DFT results

Crystal	Symmetry	Functional	Remark	Result	experimental value
Rb2WCl6	I4/mmm	HSEsol	-	maximum magnetic moment on an individual atom 1.16 Bohr magnetons; saturation magnetic polarisation Js 0.00 T; energy change from FM to the most stable non-FM ordering -8 meV per magnetic atom	-
FeSnF5	P21	DFT-PBE	-	maximum magnetic moment on an individual atom 3.79 Bohr magnetons; saturation magnetic polarisation Js 0.00 T; energy change from FM to the most stable non-FM ordering -160 meV per magnetic atom	-
Mn2CrI4Br3	R-3m	r2SCAN+rVV10	-	maximum magnetic moment on an individual atom 4.51 Bohr magnetons; saturation magnetic polarisation Js 0.47 T; energy change from FM to the most stable non-FM ordering 23 meV per magnetic atom	-
CuCr2S4	Pnnm	DFT-PBE	-	maximum magnetic moment on an individual atom 1.46 Bohr magnetons; saturation magnetic polarisation Js 0.00 T; abs((N_↑ − N_↓)/(N_↑ + N_↓)) at EF 0.0 %; energy change from FM to the most stable non-FM ordering -69 meV per magnetic atom	CuCr2S4 (spinel, Fd-3m): saturation moment per atom 0.654 μB (4 K)
NaNi2TeO6	C2	DFT-r2SCAN	-	maximum magnetic moment on an individual atom 1.63 Bohr magnetons; saturation magnetic polarisation Js 0.00 T; energy change from FM to the most stable non-FM ordering -3 meV per magnetic atom	-
CrVO5	P4/n	r2SCAN+U	-	maximum magnetic moment on an individual atom 0.78 Bohr magnetons; saturation magnetic polarisation Js 0.00 T; energy change from FM to the most stable non-FM ordering -7.9 meV per magnetic atom	-
NaCrSe	P4/nmm	DFT-r2SCAN	-	maximum magnetic moment on an individual atom 3.74 Bohr magnetons; saturation magnetic polarisation Js 0.00 T; abs((N_↑ − N_↓)/(N_↑ + N_↓)) at EF 0.0 %; energy change from FM to the most stable non-FM ordering -1036 meV per magnetic atom	-
NaEuPt2Tl	Cc	DFT-r2SCAN	-	maximum magnetic moment on an individual atom 6.74 Bohr magnetons; saturation magnetic polarisation Js 0.70 T; abs((N_↑ − N_↓)/(N_↑ + N_↓)) at EF 50 %; energy change from FM to the most stable non-FM ordering 2 meV per magnetic atom	-
Rb2NiMnCl6	P4/mmm	r2SCAN+U+rVV10	-	maximum magnetic moment on an individual atom 4.40 Bohr magnetons; saturation magnetic polarisation Js 0.00 T; energy change from FM to the most stable non-FM ordering -91 meV per magnetic atom	-
Li2Gd2GaGe	P-6m2	DFT-r2SCAN	-	maximum magnetic moment on an individual atom 7.22 Bohr magnetons; saturation magnetic polarisation Js 1.39 T; abs((N_↑ − N_↓)/(N_↑ + N_↓)) at EF 42 %; energy change from FM to the most stable non-FM ordering 23 meV per magnetic atom	-
LiCeIrSi2	P4/nmm	DFT-r2SCAN	-	maximum magnetic moment on an individual atom 0.69 Bohr magnetons; saturation magnetic polarisation Js 0.00 T; abs((N_↑ − N_↓)/(N_↑ + N_↓)) at EF 0.0 %; energy change from FM to the most stable non-FM ordering -15 meV per magnetic atom	-
Fe2O3	R3m	r2SCAN+U	-	maximum magnetic moment on an individual atom 4.03 Bohr magnetons; saturation magnetic polarisation Js 0.00 T; energy change from FM to the most stable non-FM ordering -201 meV per magnetic atom	Fe2O3 (α, corundum, R-3c): ordered moment 5 μB (for Fe); Fe2O3 (γ (maghemite)): saturation magnetisation 0.547 T
Ba2YFe3O8	P4/mmm	r2SCAN+U	-	maximum magnetic moment on an individual atom 3.85 Bohr magnetons; saturation magnetic polarisation Js 0.00 T; energy change from FM to the most stable non-FM ordering -252 meV per magnetic atom	ordered moment 3.49 μB (for Fe, 295 K, neutron powder diffraction)
GdCr2B6	Immm	DFT-PBE	-	maximum magnetic moment on an individual atom 6.84 Bohr magnetons; saturation magnetic polarisation Js 0.91 T; abs((N_↑ − N_↓)/(N_↑ + N_↓)) at EF 0.0 %; energy change from FM to the most stable non-FM ordering 8 meV per magnetic atom	-
MnO2	C2/m	DFT-r2SCAN	the magnetic order is undecided	maximum magnetic moment on an individual atom 2.58 Bohr magnetons; saturation magnetic polarisation Js 0.16 T; energy change from FM to the most stable non-FM ordering -11 meV per magnetic atom	MnO2 (P42/mnm): ordered moment 2.34 μB (for Mn)
Ti2VFe3C	I41/amd	DFT-r2SCAN	-	maximum magnetic moment on an individual atom 2.49 Bohr magnetons; saturation magnetic polarisation Js 0.64 T; abs((N_↑ − N_↓)/(N_↑ + N_↓)) at EF 17 %; energy change from FM to the most stable non-FM ordering 158.6 meV per magnetic atom	-
LiY4RhSi4	P21/m	DFT-r2SCAN	-	maximum magnetic moment on an individual atom 0.23 Bohr magnetons; saturation magnetic polarisation Js 0.07 T; abs((N_↑ − N_↓)/(N_↑ + N_↓)) at EF 7 %; energy change from FM to the most stable non-FM ordering 3 meV per magnetic atom	-
MnCoBe4	P63mc	DFT-r2SCAN	-	maximum magnetic moment on an individual atom 3.13 Bohr magnetons; saturation magnetic polarisation Js 0.90 T; abs((N_↑ − N_↓)/(N_↑ + N_↓)) at EF 34 %; energy change from FM to the most stable non-FM ordering 140 meV per magnetic atom	-
BeMnO3	R-3c	DFT-PBE	-	maximum magnetic moment on an individual atom 2.28 Bohr magnetons; saturation magnetic polarisation Js 0.00 T; energy change from FM to the most stable non-FM ordering -98 meV per magnetic atom	-
MnScF6	P4/m	r2SCAN+U	-	maximum magnetic moment on an individual atom 3.29 Bohr magnetons; saturation magnetic polarisation Js 0.00 T; energy change from FM to the most stable non-FM ordering -54 meV per magnetic atom	-
MnCl3	C2/c	r2SCAN+U+rVV10	-	maximum magnetic moment on an individual atom 3.85 Bohr magnetons; saturation magnetic polarisation Js 0.54 T; abs((N_↑ − N_↓)/(N_↑ + N_↓)) at EF 100 %; energy change from FM to the most stable non-FM ordering 17 meV per magnetic atom	-
YGa	Cmcm	DFT-r2SCAN	-	maximum magnetic moment on an individual atom 0.10 Bohr magnetons; saturation magnetic polarisation Js 0.06 T; abs((N_↑ − N_↓)/(N_↑ + N_↓)) at EF 42 %; energy change from FM to the most stable non-FM ordering 11 meV per magnetic atom	-
LiCoVO4	Imma	r2SCAN+U	-	maximum magnetic moment on an individual atom 2.59 Bohr magnetons; saturation magnetic polarisation Js 0.00 T; energy change from FM to the most stable non-FM ordering -4 meV per magnetic atom	-
MnVF6	R-3	r2SCAN+U	-	maximum magnetic moment on an individual atom 4.21 Bohr magnetons; saturation magnetic polarisation Js 0.00 T; energy change from FM to the most stable non-FM ordering -2.8 meV per magnetic atom	-
Ca2YI6	P2/m	r2SCAN+rVV10	-	maximum magnetic moment on an individual atom 0.43 Bohr magnetons; saturation magnetic polarisation Js 0.00 T; energy change from FM to the most stable non-FM ordering -11.7 meV per magnetic atom	-
Li8Sn	R-3	DFT-r2SCAN	-	maximum magnetic moment on an individual atom 0.07 Bohr magnetons; saturation magnetic polarisation Js 0.10 T; abs((N_↑ − N_↓)/(N_↑ + N_↓)) at EF 24 %; energy change from FM to the most stable non-FM ordering 4 meV per magnetic atom	-
YTi3Fe6Co2	P3m1	DFT-r2SCAN	-	maximum magnetic moment on an individual atom 2.63 Bohr magnetons; saturation magnetic polarisation Js 0.91 T; abs((N_↑ − N_↓)/(N_↑ + N_↓)) at EF 29 %	-
Li5V2Mo3O10	P1	r2SCAN+U+rVV10	-	maximum magnetic moment on an individual atom 1.67 Bohr magnetons; saturation magnetic polarisation Js 0.00 T; energy change from FM to the most stable non-FM ordering -197 meV per magnetic atom	-
Al2GeVO6	R-3	DFT-r2SCAN	-	maximum magnetic moment on an individual atom 2.06 Bohr magnetons; saturation magnetic polarisation Js 0.00 T; energy change from FM to the most stable non-FM ordering -339 meV per magnetic atom	-
CoPd	P-6m2	DFT-r2SCAN	-	maximum magnetic moment on an individual atom 2.16 Bohr magnetons; saturation magnetic polarisation Js 1.02 T; abs((N_↑ − N_↓)/(N_↑ + N_↓)) at EF 73 %; energy change from FM to the most stable non-FM ordering 102 meV per magnetic atom	Co0.5Pd0.5 (alloy, Fm-3m): ordered moment 1.97 μB (for Co, magnetic diffuse neutron scattering); CoPd (phase not stated): saturation moment per atom 1.16 μB
TlCuF3	Pm-3m	DFT-r2SCAN	-	maximum magnetic moment on an individual atom 0.77 Bohr magnetons; saturation magnetic polarisation Js 0.17 T; abs((N_↑ − N_↓)/(N_↑ + N_↓)) at EF 100 %; energy change from FM to the most stable non-FM ordering 19 meV per magnetic atom	-
Rb3CrMn2P3	C2/m	r2SCAN+rVV10	-	maximum magnetic moment on an individual atom 3.87 Bohr magnetons; saturation magnetic polarisation Js 0.00 T; abs((N_↑ − N_↓)/(N_↑ + N_↓)) at EF 0.0 %; energy change from FM to the most stable non-FM ordering -343.6 meV per magnetic atom	-